* ZnGeO3 ilmenite, Cr substitutional on Ge (Cr_Ge), 25% Cr: DFT (PBE) cell length a 5.046 angstrom, lattice constant c 14.03 angstrom, average distance from the dopant site to its 6 nearest neighbors 1.935 angstrom, relative change in volume per atom -0.304 %
* SnSi3C4 (P3m1), (11-20) surface, 8.0 Å film: PBEsol+D3(BJ) EA 4.7 eV
* Hf4Tl2Sn (Cmmm): DFT (PBEsol) ρ 13.66 g/cm3, average nearest-neighbor distance ⟨dNN⟩ 2.847 angstrom, cell length a 5.684 angstrom, b 9.845 angstrom, lattice constant c 5.394 angstrom, average bond length from Tl to its 12 closest atoms 3.060 angstrom
* anti-CdI2-type Ti2O (P-3m1): r2SCAN meta-GGA formation enthalpy -2.0 eV atom⁻¹
* Mg2Zr3O8 (P6_3mc): DFT (PBE) formation enthalpy -3.1 eV atom⁻¹
* AlBN2, nanosheet: DFT-LDA in-plane ⟨Y2D⟩ 156.3 N/m
* WMoS4 (P-3m1), P substitutional on S (P_S) (site 3 of 4), 1 in 32: PBE+D3(BJ) ΔE_sub 1.8 eV
* CdBiO2Cl (P21/m): PBE+D3(BJ) cell length a 6.092 angstrom, b 4.198 angstrom, lattice constant c 7.605 angstrom, ρ 6.759 g/cm3, average nearest-neighbor distance ⟨dNN⟩ 2.260 angstrom, lattice parameter β (conventional cell) 100.8 degrees [experimental value: a = 7.588, b = 4.14, c = 6.059 Å (293 K, powder X-ray diffraction, on the paper's own axes)]